How well do first-principles methods describe GdRh3B (Pm-3m)?

Band gap: calculated: r2SCAN 0.00 eV; revPBE 0.00 eV; PBE+U 0.00 eV; PBEsol 0.00 eV; LDA 0.00 eV; r2SCAN+rVV10 0.00 eV; PBE 0.00 eV | measured: 0 eV (metallic, no gap)